First-principles data

At the r2SCAN+rVV10 level, Co2HfTaTe2 (R3m, No. 160) shows a ρ of 9.33 g/cm^3, an energy above the convex hull of competing phases of 245 meV per atom, an atomization energy per atom of 5.32 eV/atom and a Fermi-level density of states of 0.56 per eV per atom.
According to r2SCAN meta-GGA, Ir2P2Sr (P3121, No. 152) has a heat of formation of -1.04 eV/atom.
At the r2SCAN+U level, F20Mn7Rb6 (C2/m, No. 12) shows a ρ of 4.01 g/cm^3 and an energy above the convex hull of competing phases of 44 meV per atom.
At the r2SCAN+rVV10 level, CsH (Cmcm, No. 63) shows a total magnetic moment per atom of 0.00 μB/atom.
According to r2SCAN meta-GGA, GaTeI (Pnnm) has a cell volume per atom of 37.8 Å3/atom.
At the DFT (PBEsol) level, rhombohedral O3PbZr (R3c, No. 161) (compare: mixture) shows a volume calculated with the PBEsol functional of 14.22 Å3/atom and an energy of formation ΔE_f (GGA-PBEsol) of -2.531 eV/atom. In the lab, O3PbZr (Pbam) shows a volume of 14.25 Å³/atom (300 K, diffraction).
At the vdW-DF3-opt2 level, AlCs2NaP2 (Ibam, No. 72) shows a heat of formation of -0.62 eV/atom.
According to rev-vdW-DF2, SCl4 (P3m1) has a heat of formation of -0.23 eV/atom.
At the DFT (PBE) level, Ba2OTe2 (Immm, No. 71) shows a cell volume per atom of 33.7 Å3/atom.
According to r2SCAN meta-GGA, L21 AlPd2Sc has a ρ of 7.41 g/cm^3, an energy above the convex hull of competing phases of -34 meV per atom, an atomization energy per atom of 4.92 eV/atom and a Fermi-level density of states of 0.46 per eV per atom.
At the r2SCAN+rVV10 level, SiH3Br (Cmc21) shows a heat of formation of -0.24 eV/atom.
At the r2SCAN meta-GGA level, N15Na3Rb2 (P-1, No. 2) shows a heat of formation of -0.13 eV/atom.
At the r2SCAN meta-GGA level, Ir5P2Y2 (R-3m, No. 166) shows a heat of formation of -0.86 eV/atom.
According to HSE06 hybrid DFT, NaCl-type BrCu has a calculated energy gap of 1.98 eV. Experiment gives BrCu (cubic, F-43m) a band gap of 2.94 eV (293 K).
At the HSE06 hybrid DFT level, Cl2Pt4Se3 (I-4m2, No. 119) shows a calculated direct band gap of 1.48 eV.
At the crystal optics for second-harmonic generation (r2SCAN+rVV10's bands, shifted to HSE06's gap) level, AgAl3S5 (P1) (wavelength: 2090) shows a walk-off angle ρ for the best phase-matched direction at 2090 nm of 0.6 °, a 2090 nm birefringence of 0.029 and a min. phase-matched λ_2ω of 836 nm.
At the DFT (PBE) level, FeScSi (Pnma, No. 62) shows a ρ of 4.85 g/cm^3, an energy above the convex hull of competing phases of 8 meV per atom, an atomization energy per atom of 5.21 eV/atom and a Fermi-level density of states of 1.17 per eV per atom.
At the DFT (PBE) level, SrTe3V (P63/mmc, No. 194) shows a ρ of 5.70 g/cm^3, an energy above the convex hull of competing phases of 201 meV per atom, an atomization energy per atom of 3.54 eV/atom and a Fermi-level density of states of 0.56 per eV per atom.
According to HSE06 hybrid DFT, CdHg2O2 (C2/m, No. 12) has a calculated direct band gap of 1.63 eV.
At the r2SCAN+U level, AuF5Mn (P4/mmm, No. 123) shows a largest atomic magnetic moment of 3.77 Bohr magnetons, a spontaneous magnetization of 0.00 T, a magnitude of the spin polarization at the Fermi level of 0.0 % and an E(lowest non-FM order) − E(FM) of -81 meV per magnetic atom.
At the r2SCAN+D3 level, C2Cl3NS2 (P-1, No. 2) shows a heat of formation of -0.03 eV/atom.
According to HSE06+D3, O2SbTl (C2/c, No. 15) has a calculated direct band gap of 2.83 eV, a ρ of 7.66 g/cm^3 and an energy above the convex hull of competing phases of 22 meV per atom.
According to r2SCAN meta-GGA, KO3 (Imm2) has a heat of formation of -0.65 eV/atom. In experiments on KO3 (I4/mcm), the formation enthalpy is -259.8 kJ/mol, or -0.6732 eV/atom (powder).
At the DFT (PBE) level, BMnSi (Pmn21, No. 31) (spin-unpolarized) shows a calculated energy gap of 0.00 eV.